Simulation summary

At the PBE level, cubic perovskite lanthanum aluminate (+1.5% [110] uniaxial strain) shows an elastic strain energy of 2.353 meV per atom and a stress along the uniaxial loading direction (positive for tension) of 4.725 GPa. At the PBE level, LiMnPO4 (lithium manganese phosphate) (I-4) shows a cell volume per atom of 12.8 Å^3/atom. In experiments on LiMnPO4 (Pnma), the volume is 10.81 Å³/atom (diffraction). At the MACE-MPA-0 (machine-learned potential) level, O8TiV2Zr (Cm) shows a lowest optical phonon frequency at Γ (imaginary shown as negative) of 67.33 cm⁻¹. At the PBEsol level, AuCuSn2 (P-3m1) (-3% [1-100] uniaxial strain) shows a lattice constant a of 4.159 angstrom, a c-axis lattice parameter of 5.250 angstrom, a D_calc of 10.26 g/cm3, a mean nearest-neighbor separation of 2.658 angstrom, a d_min(Cu–first shell) of 2.625 angstrom and a largest Cu–ligand distance in the first coordination shell of 2.722 angstrom. Experimentally, unstrained AuCuSn2 (P-3m1) has a = 4.26, c = 5.269 Å (single crystal, X-ray diffraction). According to GW (G₀W₀@PBEsol), stishovite (SiO2) (P42/mnm) has a theoretical energy band gap of 8.45 eV. In experiments on SiO2 (P42/mnm), the optical gap is 8.75 eV (single crystal, 290 K, optical absorption threshold). At the LDA level, AsBrZn2 (R3m) shows a formation energy of -0.39 eV per atom. At the WC level, GaInPSb (P3m1) (+1.6% isotropic strain within the (0001) plane) shows a mean density of states in a window of roughly ±0.2 eV centred on E_F of 0.157 states/eV per atom and an average electron speed at the Fermi level of 3.365 10⁵ m/s. At the GFN1-xTB (tight binding) level, C2N3Ti5 (R-3m) (-2% isotropic strain within the (0001) plane) shows an elastic strain energy of 10.08 meV per atom and a half-trace of the in-plane stress tensor (compression negative) of -9.454 GPa. At the HSE06@PBE level, AlN (aluminum nitride) (P6_3/mmc) shows a theoretical energy band gap of 6.08 eV. Experimentally, AlN (P63mc) has a band gap of 6.28 eV. At the PW91 level, N2OTi2 (Cmc2_1) (remark: doubtful: it includes the strain energy of another functional's geometry) shows a formation energy of -1.85 eV per atom. At the PBE+U level, LaMn4O12Y3 (P-42m) shows a highest spin magnetic moment among all atomic sites of 3.950 μ_B. According to PBE0@PBE, Al2InN3 (P3m1) (-3% isotropic strain within the (0001) plane) has a theoretical E_g^dir of 2.809 eV. At the WC level, FeNiB (Ima2) shows a mean density of states in a window of roughly ±0.2 eV centred on E_F of 0.786 states/eV per atom, a spin polarization near the Fermi level of -33.29 % and a highest spin magnetic moment among all atomic sites of 1.783 μ_B. At the MACE-MPA-0 (machine-learned potential) level, GaP (gallium phosphide) (F-43m) (using the GaAs cell parameters) shows a longitudinal wave velocity of the polycrystalline aggregate of 5.061 km/s, a S-wave velocity of the polycrystalline material of 3.199 km/s and a θ_D from the mean sound velocity of 365.2 K. In experiments on unstrained GaP (F-43m), the longitudinal speed of sound is 6.3 km/s and the transverse speed of sound is 3.75 km/s. In experiments on unstrained GaP (zincblende, F-43m), the Debye temperature is 460 K (0 K). At the PBE level, In2N6Sc3Y (Cm) (-0.75% [100] uniaxial strain) (remark: doubtful) shows a reciprocal of the direction-averaged inverse hole effective mass of 0.485 mₑ. At the HSE06 level, orthorhombic germanium disulfide (Fdd2) shows a theoretical energy band gap of 3.48 eV. Experiment gives GeS2 (amorphous, glass) an optical gap of 3.2 eV (approximate). According to rSCAN, GeRuSe4 (Cmmm) has a theoretical energy band gap of 0.00 eV. According to PBEsol, orthorhombic CaCl2 (Pnnm) (+2% biaxial strain in the (100) plane, other dimensions held) has a theoretical energy band gap of 5.28 eV. Measurements on unstrained CaCl2 (Pnnm) find a band gap of 10.5 eV (single crystal, XPS and quantum yield). At the PBE level, PtSn4 (Ccce) shows a cell volume per atom of 25.4 Å^3/atom. As measured, it has a volume of 23.39 Å³/atom (diffraction). At the PBE+D4 level, cubic perovskite cesium cadmium fluoride shows a cell volume per atom of 18.6 Å^3/atom. At the SevenNet-0 (machine-learned potential) level, HfSi4V (Amm2) shows a formation energy of -0.44 eV per atom. According to PBEsol, a two-dimensional structure of GaTe (gallium telluride) (using the GaSe cell parameters) has an ionization energy of 4.36 eV. According to PBEsol, AlBP2 (P3m1) (-1% isotropic strain within the (0001) plane) has a cell volume per atom of 15.5 Å^3/atom. At the PBEsol level, beta-lithium sulfate (-1.5% [010] uniaxial strain) (remark: doubtful) shows a reciprocal of the direction-averaged inverse hole effective mass of 5.986 mₑ.